Mg5CdTe5Se (P31m); PET-OMat-S (machine-learned potential); c44: 11.21 GPa; highest Γ-point phonon frequency of the simulation cell: 257.1 cm⁻¹; excess enthalpy over a mechanical mixture of P31m Cd6Te5Se and P31m Mg6Te5Se: 4.130 meV atom⁻¹; Poisson's ratio (Voigt–Reuss–Hill average): 0.342; vL (polycrystal): 3.691 km s⁻¹; polycrystalline transverse sound velocity: 1.811 km s⁻¹
aluminium phosphate (AlPO4) (P21); DFT (PBE) (remark: doubtful); ⟨dNN⟩: 1.568 Å
Y3ScIn4Al4N12 (P3m1), substitutional carbon impurity at the nitrogen site (C_N) (site 4 of 6), 1 in every 12 substituted; DFT-LDA; computed largest gap near EF: 1.151 eV; computed E_gap (HOMO-LUMO): 0.000 eV
wurtzite CdTe (P63mc); DFT (PBEsol); formation energy per atom: -0.38 eV atom⁻¹; vs experimental value: CdTe (F-43m): formation enthalpy = -92.47 kJ/mol
CaIn (I4/mmm); DFT (PBEsol); cell volume per atom: 27.3 A^3/atom
(110)-oriented Heusler TiFe2Sn surface (Fm-3m), 8.4 Å thick film; DFT (PBEsol) (remark: doubtful); work function: 4.44 eV
TaMnSi4 (C2/m); DFT (PBE); smallest interatomic separation: 2.535 Å
rock-salt zirconium mononitride; SevenNet-0 (machine-learned potential); cell volume per atom: 12.3 A^3/atom; vs experimental value: volume = 11.99 Å³/atom (diffraction)
(11-20)-oriented ordered Sn0.25Si0.25Ge0.5 surface (R3m), H-terminated 8.4 Å slab; optB86b-vdW; ionization potential: 4.71 eV
indium(I) chloride (InCl) (Cmcm), (001) surface, 9.0 Å thick film; DFT (PBEsol); conduction band minimum below the vacuum level: 3.44 eV
ordered Ge0.1875Si0.8125 (Pm), neutral silicon-site vacancy (V_Si) (site 10 of 13), Si-rich environment, 32 atoms per supercell; MACE-MPA-0 (machine-learned potential); ΔEf: 2.64 eV
niobium phosphide (NbP) (I41md), (110) surface, 5.9 Å thick film; rSCAN; work function: 3.93 eV
MoCrSiGe (P21); DFT (PBE); cell length a: 4.828 Å; lattice constant b: 4.842 Å; c-axis length: 4.840 Å; mass per unit volume: 7.299 g/cc; ⟨dNN⟩: 2.438 Å; β angle of the conventional unit cell: 91.25 degrees
TlInN2 (P3m1), neutral antisite indium on the thallium sublattice (In_Tl) (site 2 of 2), simulation box of 32 atoms; B3LYP; computed largest gap near EF: 0.650 eV; computed E_gap (HOMO-LUMO): 0.650 eV
As2SSe2 (Cm); MACE-MPA-0+D3(BJ) (machine-learned potential); incompressibility: 22 GPa
Mg4S3Te (P3m1), (11-20) surface, 8.3 Å film; rSCAN (remark: doubtful: it includes the strain energy of another functional's geometry); surface formation energy: 0.45 J/m^2
hexagonal rhenium diboride, neutral oxygen interstitial (O_i), Re-rich environment, 54 atoms per supercell; SevenNet-0 (machine-learned potential); ΔEf: 3.39 eV
Sb2O5 (C2/c), As substituting for Sb, 1 in 8; HSE06@PBE; computed largest gap near EF: 2.234 eV; computed E_gap (HOMO-LUMO): 2.234 eV; vs experimental value: Sb2O5 (phase not stated): band gap = 3.0 eV (anodic passive film on the metal)
Sc2InAlO6 (R3), neutral antisite aluminum on the indium sublattice (Al_In), simulation box of 40 atoms; DFT (PBE); mean outward relaxation of the nearest neighbours around the defect: -0.186 Å; maximum host-atom displacement Δr_max: 0.269 Å
Ga3Sb2As (Imm2); DFT (r2SCAN); cell length a: 4.231 Å; lattice constant b: 12.68 Å; c-axis length: 5.971 Å
GeP (C2/m), sheet, 2 layers; PBE+D3(BJ) (remark: doubtful: the k-mesh, or the interpolation on it, may be too coarse); energy of cleavage: 0.82 J/m^2
CdZn4S5 (I-4m2), (100) surface, 3.9 Å film; DFT-LDA; ionization potential: 6.21 eV
Bi2GaSbTe6 (Cm); MACE-MPA-0 (machine-learned potential); cell volume per atom: 33.9 A^3/atom
Al2InGa3As6 (Cm); MACE-MPA-0 (machine-learned potential); excess enthalpy over a mechanical mixture of Cm InGaAs2 and Cm AlGaAs2: 5.780 meV atom⁻¹